{"compound": "Cr₂VSiC₄", "space_group": "P3m1, #156", "method": "HSE", "volume [Å^3/atom]": 10.2}
{"compound": "WNbVC₃", "space_group": "I4mm, #107", "system": "uniaxially strained by +1.5% along [100]", "method": "PET-MAD-S 1.6 (machine-learned potential)", "volume [Å^3/atom]": 10.3}
{"compound": "TaCoNi2", "space_group": "Fmmm", "method": "HSE", "volume [Å^3/atom]": 11.8}
{"compound": "FeMgO₂", "space_group": "P4/mmm, #123", "method": "BLYP", "volume [Å^3/atom]": 10.1}
{"compound": "PdPt₆Ti", "space_group": "P4/mmm, #123", "method": "HSE", "volume [Å^3/atom]": 15.0}
{"compound": "GaS", "space_group": "R3̄m, #166", "system": "uniaxially strained by -1% along [0001]", "method": "r2SCAN+rVV10", "volume [Å^3/atom]": 21.5, "lab value": "unstrained GaS (P63/mmc): volume 21.57 Å³/atom (diffraction)"}
{"compound": "AuAgTe₂", "space_group": "C2/m, #12", "method": "LDA", "volume [Å^3/atom]": 24.4}
{"compound": "ZrPtGe", "space_group": "F-43m", "system": "-3% biaxial strain in the (001) plane", "method": "r²SCAN", "volume [Å^3/atom]": 19.1, "lab value": "unstrained ZrPtGe (Pnma): volume 16.91 Å³/atom (295 K, diffraction)"}
{"compound": "Cu2CdGeS2Se2", "space_group": "Fmm2", "system": "-1.2% biaxial strain in the (001) plane", "method": "CAM-B3LYP", "volume [Å^3/atom]": 21.8}
{"compound": "InCd₂CuSe₄", "space_group": "Cm, #8", "method": "GGA-PBEsol", "volume [Å^3/atom]": 26.0}
{"compound": "CuSr₂S₃", "space_group": "Immm, #71", "method": "HSE", "volume [Å^3/atom]": 23.6}
{"compound": "In3P2N", "space_group": "I-4m2", "method": "GGA-PBEsol", "volume [Å^3/atom]": 21.7}